First-principles data

1. Ti2Ta2NbRu5 (P4/mmm), (110) surface, 8.6 Å film: DFT-HSE06 theoretical energy gap 0.00 eV
2. trigonal NaIrS2(10-10) surface (P-3m1, No. 164), slab thickness = 9.4 Å: DFT-r2SCAN theoretical energy gap 0.15 eV
3. tetragonal CaBi(110) surface (P4/mmm, No. 123), slab thickness = 13.1 Å: BEEF-vdW theoretical energy gap 0.00 eV
4. AgInSe2 (Pna21), (100) surface, 14.6 Å film: DFT-r2SCAN theoretical energy gap 0.98 eV; vs measured: bulk AgInSe2 (chalcopyrite, I-42d): band gap 1.24 eV (300 K)
5. NaCN4H3O (Pmma), sheet, 1 layer: HSE06+D3 theoretical energy gap 5.95 eV
6. monoclinic TlZnCl3(001) surface (C2/m, No. 12), slab thickness = 9.7 Å: HSE12 theoretical energy gap 5.65 eV
7. orthorhombic YCoSn(100) surface (Pnma, No. 62), slab thickness = 7.2 Å: DFT (LDA) theoretical energy gap 0.00 eV
8. tetragonal Ti2PdSi2(100) surface (P4/mbm, No. 127), slab thickness = 12.4 Å: DFT-PBEsol theoretical energy gap 0.00 eV
9. rhombohedral Ti3VTe8 (R-3m, No. 166): HSE06+D3(BJ) theoretical energy gap 0.00 eV
10. RhTeBr (P21/m), sheet, 4 layers: HSE12s theoretical energy gap 1.09 eV
11. orthorhombic Ag2HgSiS4 (Pmn21, No. 31): evGW0@r²SCAN theoretical energy gap 1.69 eV
12. Hf5Ru4In (P4/mmm), (110) surface, 9.0 Å film: HISS theoretical energy gap 0.00 eV
13. tetragonal MoAl(100) surface (P4/nmm, No. 129), slab thickness = 8.0 Å: HSEsol theoretical energy gap 0.00 eV
14. rhombohedral ZnAlAsS(11-20) surface (R3m, No. 160), slab thickness = 9.8 Å: N12 theoretical energy gap 1.72 eV
15. orthorhombic plutonium monosilicide(001) surface (Pnma, No. 62), slab thickness = 11.2 Å: DFT-r2SCAN theoretical energy gap 0.00 eV
16. trigonal SrOs2O6(10-11) surface (P-31m, No. 162), slab thickness = 10.2 Å: HISS+SOC theoretical energy gap 0.31 eV
17. tetragonal europium hydride bromide(100) surface (P4/nmm, No. 129), slab thickness = 6.1 Å: HISS theoretical energy gap 2.82 eV
18. monoclinic ordered HfZr0.25Ti0.75O (Cm, No. 8): DFT-PBEsol theoretical energy gap 0.00 eV
19. trigonal Ag3O (P-31m, No. 162): DFT-r2SCAN theoretical energy gap 0.00 eV
20. NaAg2TlSe2 (P-3m1), (11-20) surface, 6.7 Å film: DFT-HSE06 theoretical energy gap 1.54 eV
21. monoclinic ordered Cu2Sn0.5Si0.5SeTe2 (Cm, No. 8): WC theoretical energy gap 0.00 eV
22. D022 MoNi3 (I4/mmm, No. 139): HISS theoretical energy gap 0.00 eV
23. triclinic Ag5In4(010) surface (P-1, No. 2), slab thickness = 9.1 Å: r²SCAN+D3(BJ) theoretical energy gap 0.00 eV
24. NaLi2CrO4 (I-42m): DFT-HSE06 theoretical energy gap 2.18 eV
25. SnTe (Pnma), sheet, 3 layers: DFT-HSE06 theoretical energy gap 0.86 eV; vs measured: SnTe (ferroelectric distorted rock salt, 1 unit cell thick, Fm-3m): band gap 1.5 eV (few layers, film, 0.63 nm, (001) face, 4.7 K, scanning tunneling spectroscopy)
26. orthorhombic ordered Mg0.5Cd0.5S (Pmmn, No. 59): DFT-HSE06 theoretical energy gap 2.22 eV
27. trigonal Mg2YAs2(10-11) surface (P-3m1, No. 164), slab thickness = 13.1 Å: DFT-r2SCAN theoretical energy gap 0.00 eV
28. monoclinic ordered BaCaCdAs0.5P0.5Bi (Cm, No. 8): r²SCAN0 theoretical energy gap 1.67 eV
29. CaMgAu5 (I-4m2): DFT (LDA) theoretical energy gap 0.00 eV
30. monoclinic LiMgCl2Br(010) surface (P21/m, No. 11), slab thickness = 11.3 Å: DFT-HSE06 theoretical energy gap 5.93 eV
31. monoclinic strontium metavanadate (C2/m, No. 12): GW (G0W0 from HSE06) theoretical energy gap 4.54 eV
32. monoclinic WGeAs(100) surface (C2/m, No. 12), slab thickness = 12.0 Å: DFT-HSE06 theoretical energy gap 0.00 eV